DFT results

formula & symmetry & case & method & remark & result & measured \\
\hline
hexagonal FeGe & P6/mmm & - & r2SCAN & - & local spin moment on Fe 2.37 μB & ordered moment 1.7 μB (hexagonal, for Fe, neutron diffraction) \\
iridarsenite (iridium diarsenide) & P2$_{1}$/c, no. 14 & - & BLYP & - & formation energy per atom -0.37 eV atom⁻¹ & - \\
rhombohedral gallium(III) fluoride & - & - & r2SCAN+D4 & - & V/N 11.3 Å3/atom & volume 11.77 Å³/atom (293 K, diffraction) \\
K$_{2}$PdSe$_{10}$ & Pbam, no. 55 & - & AM05 & - & formation energy per atom -0.40 eV atom⁻¹ & - \\
KYbSiS$_{4}$ & P2$_{1}$, no. 4 & - & MS2 & - & local spin moment on Yb 0.75 μB & - \\
LaPt & Cmcm, no. 63 & - & SCAN & - & length of lattice vector a 3.987 angstrom; b 11.080 angstrom; c 4.508 angstrom & a = 3.974, b = 11.037, c = 4.558 Å (on the paper's own axes) \\
alpha-quartz GeO2 & P3121 & - & PET-MAD (a learned potential that was trained on r2SCAN), at its own relaxed structure and not DFT's & - & V/N 13.7 Å3/atom & volume 13.53 Å³/atom (diffraction) \\
LiZnN & F-43m & on the r2SCAN structure & PBE0 & - & calculated E$_{gap}$ 2.55 eV & band gap 1.91 eV (at an unstated temperature) \\
rhombohedral LaAlO3 & R-3c & - & r2SCAN+rVV10 & - & calculated smallest direct gap 4.38 eV & band gap 5.6 eV (single crystal, optical measurement) \\
Y$_{3}$Fe$_{5}$O$_{12}$ garnet & - & - & LDA & - & total magnetic moment per atom 0.25 μ_B/atom & saturation moment per atom 0.248 μB (garnet, spontaneous moment extrapolated to 0 K) \\
wurtz-stannite AgCd$_{2}$GaS$_{4}$ & - & - & HSEsol & - & V/N 22.8 Å3/atom & volume 23.30 Å³/atom (293 K, diffraction) \\
corundum-type Ti2O3 & R-3c & - & LAK & - & v$_{L}$ 8.46 km/s; S-wave velocity V$_{S}$ 4.40 km/s; T$_{D}$ 666 K & longitudinal speed of sound 8.523 km/s (α-Al2O3 type, 300 K, Hill average of single-crystal constants, ultrasonic pulse), transverse speed of sound 4.543 km/s (α-Al2O3 type, 296 K, Hill average of single-crystal constants, ultrasonic pulse), Debye temperature 674 K (corundum, calorimetric) \\
β′-MgAg & - & - & PBE & - & incompressibility 64 GPa & bulk modulus 65.5 GPa (beta', single crystal, 300 K, from single-crystal elastic constants) \\
hcp Zn & P63/mmc & - & OFR2 & the same as without the splitting, since it has no polar mode & maximum phonon frequency at Γ with the non-analytical term correction 130 cm-1 & - \\
LuNi & Pnma & - & B3LYP & - & formation energy per atom -0.60 eV atom⁻¹ & formation enthalpy -95 kJ/mol, or -0.49 eV per atom (give or take 0.023, by high-temperature direct synthesis calorimetry) \\
ScSI & Pmmn, no. 59 & structure relaxed with r2SCAN+rVV10 & B3LYP & it relaxed far from the starting structure & calculated E$_{gap}$ 2.99 eV & - \\
hübnerite (manganese tungsten oxide) & - & - & B3LYP & of the electrons alone, at long wavelengths & index of refraction 2.17; double refraction 0.164 & refractive index 2.22 (huebnerite, at 589 nm), size of the birefringence 0.13 (hübnerite, single crystal, at 589 nm) \\
karrooite (MgTi2O5) & Cmcm & - & r2SCAN+rVV10 & - & V/N 11.3 Å3/atom & volume 11.37 Å³/atom (diffraction) \\
willemite-type zinc orthogermanate & - & at the r2SCAN geometry & G0W0 and the Bethe-Salpeter equation, for the lowest exciton, which may be dark or indirect & - & calculated optical energy gap 4.50 eV & band gap 4.9 eV (300 K) \\
NaCl-type ytterbium(III) phosphide & - & - & optB88-vdW & - & incompressibility 70 GPa & bulk modulus 104 GPa (295 K, synchrotron powder X-ray diffraction under pressure) \\
Pb3(B3O7)(NO3) & Pnma & - & optB88-vdW & - & V/N 13.7 Å3/atom & volume 13.46 Å³/atom (293 K, diffraction) \\
Rb$_{3}$Sb$_{2}$Br$_{9}$ & P$\bar{3}$m1, no. 164 & - & PBE & - & formation energy per atom -1.15 eV atom⁻¹ & - \\
TaFe2 & P63/mmc & - & r2SCAN & - & local spin moment on Fe 2.54 μB & - \\
niobium iron antimonide half-Heusler & - & - & r2SCAN0 & - & length of lattice vector a 6.017 angstrom & a = 5.95 Å (half-Heusler, ceramic) \\